Q: What does HISS give for the Cd₃Zn₂Te₅ (100) surface (I4̄m2, tetragonal) (t_film = 4.5 Å)?
A: The valence band maximum below the vacuum level is 6.07 eV.

Task: estimate the rev-vdW-DF2 result for a sheet of GaTeSiAs (P3m1) (2 layers) (remark: doubtful).
Answer: valence band maximum below the vacuum level 5.42 eV

Q: What does rev-vdW-DF2 give for an atomically thin sheet of CdSnSeTe (R3m, rhombohedral) (thickness 1 layer) (remark: doubtful)?
A: The valence band maximum below the vacuum level is 4.93 eV.

Task: estimate the r2SCAN+rVV10 result for the (110) surface of YMoN3 (P21/m) (8.9 Å film).
Answer: valence band maximum below the vacuum level 5.59 eV

Q: What does PBEsol give for the Ga₃Al₂N₃P₂ (112̄0) surface (R3m, rhombohedral) (t_film = 6.8 Å)?
A: The valence band maximum below the vacuum level is 5.15 eV.

Q: What does LDA give for the (11-20) surface of Al2PSb (R3m) (4.1 Å film)?
A: The valence band maximum below the vacuum level is 5.73 eV.

Q: What does r2SCAN give for the (11-20) surface of BaMoF6 (R-3m) (11.2 Å film)?
A: The valence band maximum below the vacuum level is 5.53 eV.

Q: What does r2SCAN give for the LaIrSbO₆ (112̄0) surface (P312, trigonal) (t_film = 5.3 Å)?
A: The valence band maximum below the vacuum level is 5.82 eV.

Task: estimate the HSE06 result for the (100) surface of GdVO4 (I41/amd) (10.8 Å film).
Answer: valence band maximum below the vacuum level 8.28 eV

Q: What does HISS give for the Cd₂ZnSe₃ (112̄0) surface (P3m1, trigonal) (t_film = 4.2 Å)?
A: The valence band maximum below the vacuum level is 6.66 eV.

Task: estimate the rev-vdW-DF2 result for a sheet of Sn2SSe3 (Pmn21) (2 layers) (remark: doubtful).
Answer: valence band maximum below the vacuum level 6.08 eV

Task: estimate the PBEsol result for the (101) surface of YGeS (P4/nmm) (6.9 Å film).
Answer: valence band maximum below the vacuum level 5.05 eV

Task: estimate the r2SCAN result for the beta-silver gallium oxide (100) surface (t_film = 10.9 Å).
Answer: valence band maximum below the vacuum level 5.67 eV

Q: What does HSE06 give for the Pb₅SnS₆ (010) surface (C2/m, monoclinic) (t_film = 12.5 Å)?
A: The valence band maximum below the vacuum level is 4.48 eV.

Q: What does WC give for the (11-20) surface of MgCdHg2Te4 (R3m) (9.2 Å film)?
A: The valence band maximum below the vacuum level is 5.17 eV.

Task: estimate the PBEsol result for a neutral Se vacancy in a sheet of BiSeBr (36-atom cell) (remark: doubtful).
Answer: valence band maximum below the vacuum level 5.50 eV

Task: estimate the r2SCAN result for a sheet of Hf3Ti2S5Se5 (Cm) (2 layers).
Answer: valence band maximum below the vacuum level 5.85 eV

Q: What does HISS give for the (001) surface of LiO (Pnma) (15.4 Å film)?
A: The valence band maximum below the vacuum level is 5.70 eV.

Q: What does LDA give for an atomically thin sheet of Ge₂SSe (P2₁/c, monoclinic) (2-layer slab)?
A: The valence band maximum below the vacuum level is 4.99 eV.
Experiment gives Ge2SSe (alloy, Pnma) an ionisation energy of 5.6 eV (XPS).

Q: What does rVV10 give for an atomically thin sheet of ScTeI (Pmmn, orthorhombic) (thickness 1 layer)?
A: The valence band maximum below the vacuum level is 5.32 eV.

Q: What does r2SCAN+rVV10 give for the Sc₃BC₃ (110) surface (P4/mmm, tetragonal) (t_film = 4.7 Å)?
A: The valence band maximum below the vacuum level is 3.57 eV.

Task: estimate the HSE12s result for the Rb₂CuVS₄ (010) surface (Fddd, orthorhombic) (t_film = 6.6 Å).
Answer: valence band maximum below the vacuum level 4.93 eV

Q: What does HSE06 give for an atomically thin sheet of Ge₂ZrF₈ (C2/m, monoclinic) (2-layer slab)?
A: The valence band maximum below the vacuum level is 7.80 eV.

Task: estimate the r2SCAN result for the (001) surface of MgS (P42/mnm) (10.2 Å film).
Answer: valence band maximum below the vacuum level 6.33 eV